formula	space group	case	theory	remark	result	lab value
rutile RhO$_2$	-	-	rev-vdW-DF2	not checked against measurements; open d shells are described poorly without a U	enthalpy of formation -0.94 eV/atom	formation enthalpy = -244.9 kJ/mol (powder, 298.15 K, solid-state EMF cell)
the reaction Si2H6* + I* → SiH3SiH2* + HI* on Cu(111)	-	-	harmonic transition-state theory on optB88-vdW//rev-vdW-DF2	the same calculation in rev-vdW-DF2 missed its lab check on barriers; an adsorbate has partly split; close to its periodic image, so may depend on the cell's size; only an estimate, as no saddle converged	log10 of the forward rate constant in site⁻¹ s⁻¹ at 200 °C and unit coverages -2.8; log10 of the forward rate constant in site⁻¹ s⁻¹ at 300 °C and unit coverages 0.0; log10 of the forward rate constant in site⁻¹ s⁻¹ at 400 °C and unit coverages 1.9	-
gas-phase reaction Si(CF3)(NMe2)3 → Si(CF3)(NMe2)2 + NMe2	-	-	a collision-limit estimate on ωB97M(2)//PBE0-D3(BJ)	not checked against measurements	log10 of the upper-bound first-order rate constant (s⁻¹) in the high-pressure limit at 200 °C -26.2; log10 of the upper-bound first-order rate constant (s⁻¹) in the high-pressure limit at 300 °C -18.1; log10 of the upper-bound first-order rate constant (s⁻¹) in the high-pressure limit at 400 °C -12.5	-
an adlayer of OH on Si-terminated C54-TiSi2(111)	-	1.36 nm² cell	r²SCAN+rVV10//rev-vdW-DF2	not checked against measurements; the surface itself rearranges; lies above a mixture of thinner and denser layers in rev-vdW-DF2	E$_f$ per adsorbate at 2.2 nm⁻² (average, referenced to H$_2$O(g) and H$_2$(g)) -1.07 eV; E$_f$ per adsorbate at 4.4 nm⁻² (average, referenced to H$_2$O(g) and H$_2$(g)) -1.12 eV	-
amorphous InGaZnO$_4$ with a low mass density of 4.75 g cm⁻³	-	O atom (bonded to 1 In and 2 Ga at 1.89 to 2.15 Å), defect-free, melt-quenched sample 2	HSE06 on r²SCAN geometries	such values missed their lab check; a learned potential made the glass	¹⁷O NMR quadrupolar coupling parameter C_Q 4.09 MHz	-
antipolar orthorhombic (Pbca) Hf0.5Zr0.5O2 with Gd on 3.12% of the cation sites, Ga on 3.12% of the cation sites and compensating vacancies on 1.56% of the O sites	-	stress-free, one quasi-random Hf15Zr15GdGaO63 cell	r²SCAN+rVV10	-	effective coordination number of Ga 4.9; mean bond length of gallium atoms 1.970 Å; effective coordination number of O 3.4; mean bond length of oxygen atoms 2.134 Å	-
wurtzite GaN	P63mc	Sb on Ga's site, charge +1, spin 1/2, about C3v symmetry, nucleus: N with 3 Ga at 1.96 Å and 1 Sb at 2.12 Å, with the most spin	HSE06 hybrid DFT	-	isotropic ¹⁴N hfcc 88.7 MHz; ¹⁴N anisotropic hyperfine constant b (A∥ = a + 2b) 10.4 MHz; ¹⁴N nuclear quadrupole coupling constant 0.75 MHz; nuclear quadrupole coupling asymmetry η 0.00; Voronoi atomic spin population ρ 0.207 electrons; local s-channel spin population (PAW-sphere projection) 0.030 electrons	-
perovskite SrTiO$_3$ with 1 Ti replaced by C in a supercell of 8 formula units	-	sp. gr. P1, zero external stress	DD-PBE0 on r²SCAN+rVV10 geometries	not checked against measurements	calculated energy gap 3.80 eV	-
amorphous SiO2 with 4.1 OH per nm²	-	N atom (in C12H31MoN4; bonded to 2 C and Mo) of reacted Mo(NtBu)2(NMe2)2 (turned into C12H31MoN4 (with H from the slab, on O)), coverage 0.34 per nm²	PBEsol ΔSCF on r²SCAN+rVV10 geometries	its lab check passed, but had no case like this; one small patch, and a learned potential made the glass; the surface is metastable, as it has a lower form; other products may be lower	nitrogen 1s ionisation energy referred to the adsorbate-free surface's vacuum level after calibration against a single measured line 403.21 eV	-
a 4-atom Sn cluster on Si(111), with one H on each top Si atom	-	unreacted with the surface	rev-vdW-DF2	the same calculation in r2SCAN+rVV10 missed its lab check; rests on an intact structure that is metastable against reacting with the surface; the flat form isn't level	energy of the heaped or upright form less the flat-lying form 0.20 eV	-
clean α-Al$_2$O$_3$(0001) slab	-	Si atom (in C4H12NSi; bonded to 2 C and N, and to O of the surface) of reacted SiMe2(NMe2)2 (split into C4H12NSi (on Al and O) and C2H6N (on Al)), 0.73 nm⁻² coverage	PBEsol ΔSCF on r²SCAN+rVV10 geometries	its lab check passed, but had no case like this; other products may be lower	silicon 2p3/2 ionisation energy referred to the adsorbate-free surface's vacuum level after calibration against a single measured line 106.59 eV	-
4H-SiC	#186	substitutional Ti impurity at the Si site next to a vacant C site, hk configuration, C(h) and Si(k) sites, total magnetic moment 0 μ_B for q = +2 and 1 μ_B for q = +1	r²SCAN + one-dimensional multiphonon theory with HSE06 coupling	from an extrapolated curve; other routes probably dominate; such values missed their lab check badly, and real capture can be far faster	direct multiphonon electron capture cross-section at 300 K, charge state +2 4.7e-24 cm²	-